Calculated properties

| Crystal | Space group | System | Theory | Remark | Volume [Å³/atom] | experiment |
|---|---|---|---|---|---|---|
| NbVO4 | Cmmm | - | PBE | - | 11.2 | - |
| cubic PtHfSi | No. 216 | P = 16 GPa | SevenNet-0 (machine-learned potential) | - | 17.4 | PtHfSi (Pnma) at ambient pressure: volume 15.91 Å³/atom (diffraction) |
| monoclinic TaMoAs₃ | No. 12 | [100] axis strained uniaxially by +0.5% | PET-MAD-S 1.6 (machine-learned potential) | - | 18.5 | - |
| rhombohedral CuPTe₂ | No. 160 | P = 4 GPa | WC | doubtful: it relaxed to a cell whose proportions differ from the given one's by over 8% | 20.5 | - |
| Ti2HfCN2 | I4/mmm | - | r2SCAN | - | 10.6 | - |
| AlNbO4 | Pbcn | - | SevenNet-0 (machine-learned potential) | - | 10.4 | - |
| K3W4O12 | Im-3m | -2% uniaxial strain along [001] | PBEsol | - | 12.2 | - |
| monoclinic BiSbSe₃ | No. 5 | - | PET-OMAD-S (machine-learned potential) | - | 27.0 | - |
| B2 AlCo | No. 221 | P = 6 GPa | PBE | - | 11.3 | - |
| powellite (MoCaO₄) | - | -0.5% biaxial strain parallel to (001) | PET-MAD-S 1.6 (machine-learned potential) | - | 12.9 | unstrained MoCaO4 (I41/a): volume 12.98 Å³/atom (diffraction) |
| rhombohedral MoWS₄ | No. 160 | +2% biaxial strain parallel to (0001) | GFN1-xTB (tight binding) | - | 17.7 | - |
| trigonal Mo₂Nb₃WC₃ | No. 156 | - | r2SCAN | - | 13.3 | - |
| eskolaite (Cr₂O₃) | - | P = 7.5 GPa | rigid-ion Morse (force field) | - | 9.5 | Cr2O3 (R-3c) at ambient pressure: volume 9.64 Å³/atom (298 K, diffraction) |
| rhombohedral Cd₂Ge₂N₃Br₃ | No. 146 | - | PBEsol | - | 18.0 | - |
| trigonal MgCdAsCl | No. 156 | - | PBE+D3(BJ) | - | 27.7 | - |
| rhombohedral AlZnScO₄ | No. 160 | - | PET-MAD-S 1.6 (machine-learned potential) | - | 11.3 | - |